First-principles data

Ca4GeN4 (space group P21/c), -1.5% equibiaxial strain in (010) by PET-OMat-S (machine-learned potential) -> average volume per atom 15.4 A^3/atom
O8Ti3Zr (space group P-4m2), -2.4% equibiaxial strain in (110) by r2SCAN meta-GGA -> average volume per atom 11.9 A^3/atom
Ga3InO6 (space group R3) by GFN1-xTB (tight binding) -> average volume per atom 11.1 A^3/atom
wurtzite gallium nitride, +0.5% equibiaxial strain in (0001) by PET-MAD-S 1.6+D3(BJ) (machine-learned potential) -> average volume per atom 11.4 A^3/atom; vs experimental value: unstrained GaN (P63mc): volume 11.52 Å³/atom (diffraction)
Bi6Cr6Ho2Pr (space group C2) by GGA-PBE -> average volume per atom 25.3 A^3/atom
CaCl4Mg (space group C2/m), C2/m ordering, 50% unlike pairs by r²SCAN+rVV10 -> average volume per atom 24.8 A^3/atom
iron(II) selenide (FeSe) (space group P63/mmc), FM by GGA-PBEsol -> average volume per atom 14.6 A^3/atom; vs experimental value: FeSe (P63/mmc): volume 17.02 Å³/atom (diffraction)
LaO2Rb (space group R-3m), at 10 GPa by GGA-PBEsol -> average volume per atom 20.0 A^3/atom; vs experimental value: LaO2Rb (R-3m) at ambient pressure: volume 19.82 Å³/atom (diffraction)
Co7Ir (space group P-6m2), +1.5% equibiaxial strain in (0001) by PET-OMat-S (machine-learned potential) -> average volume per atom 11.7 A^3/atom
AuCu3-type ScIn3 (space group Pm-3m), -3.6% uniaxial strain along [111] by r2SCAN meta-GGA -> average volume per atom 22.3 A^3/atom; vs experimental value: unstrained ScIn3 (Pm-3m): volume 22.18 Å³/atom (diffraction)
AgLa2Sb4Zn (space group P-4m2), -2% equibiaxial strain in (001) by PET-OMAD-S (machine-learned potential) -> average volume per atom 24.8 A^3/atom
Al5Co3 (space group Pm), +1% equibiaxial strain in (001) by PET-OMat-S (machine-learned potential) -> average volume per atom 13.1 A^3/atom
AlC2Ta3 MAX phase, +1% equibiaxial strain in (0001) by GGA-PBEsol -> average volume per atom 13.2 A^3/atom; vs experimental value: unstrained AlC2Ta3 (P63/mmc): volume 13.32 Å³/atom (293 K, diffraction)
N6Nb2Ti3Zr (space group P3m1) by GGA-PBEsol -> average volume per atom 10.2 A^3/atom
CuF4Fe (space group Cmmm) by GGA-PBEsol -> average volume per atom 11.7 A^3/atom
zinc-blende aluminum arsenide (space group F-43m) by PBE+D3 -> average volume per atom 23.2 A^3/atom; vs experimental value: volume 22.67 Å³/atom (diffraction)
C4GeSi3 (space group R3m) by GFN1-xTB (tight binding) (remark: doubtful: it relaxed to a cell whose proportions differ from the given one's by over 8%) -> average volume per atom 12.4 A^3/atom
CdO6Zn5 (space group P3m1), at 4 GPa by GGA-PBE -> average volume per atom 12.7 A^3/atom
GeMn5NiSn (space group Amm2) by GGA-PBE -> average volume per atom 12.9 A^3/atom
GeSi2O6 (space group C222), +1.5% biaxial strain in the (001) plane by rigid-ion Morse (force field) -> average volume per atom 15.0 A^3/atom
Co7Fe9 (space group Pm-3m), -1.6% uniaxial strain parallel to [110] by MEAM (force field) -> average volume per atom 11.6 A^3/atom
AuSn2 (space group Fm-3m) by PET-OMat-S (machine-learned potential) -> average volume per atom 26.1 A^3/atom; vs experimental value: AuSn2 (Pbca): volume 23.72 Å³/atom (diffraction)
SeTe2Zn3 (space group C222) by vdW-DF-C09 -> average volume per atom 26.1 A^3/atom
GeSb8Si5 (space group Pm) by GGA-PBEsol -> average volume per atom 31.5 A^3/atom
AlGe2SbTe5 (space group P3m1), -1% equibiaxial strain in (0001) by rev-vdW-DF2 -> average volume per atom 28.1 A^3/atom
Sn2HfSiO8 (space group P2) by r²SCAN+rVV10 -> average volume per atom 10.8 A^3/atom
Ge7Ni7PdSi (space group Pm) by SevenNet-l3i5 (machine-learned potential) -> average volume per atom 13.8 A^3/atom
Mg3O4Zn (space group Pm-3m) by PBE+D3 -> average volume per atom 9.7 A^3/atom
B20 rhodium silicide by r²SCAN+rVV10 -> average volume per atom 12.8 A^3/atom; vs experimental value: RhSi (P21/c): volume 13.04 Å³/atom (diffraction)
zinc fluoride (ZnF2) (space group P3121) by GGA-PBEsol (remark: doubtful) -> average volume per atom 14.5 A^3/atom; vs experimental value: ZnF2 (P42/mnm): volume 11.56 Å³/atom (diffraction)
Al3N4Sc (space group P-43m) by GGA-PBE -> average volume per atom 11.6 A^3/atom
As2Cl2MnMo (space group Cm), +2.4% equibiaxial strain in (001) by rev-vdW-DF2 -> average volume per atom 19.5 A^3/atom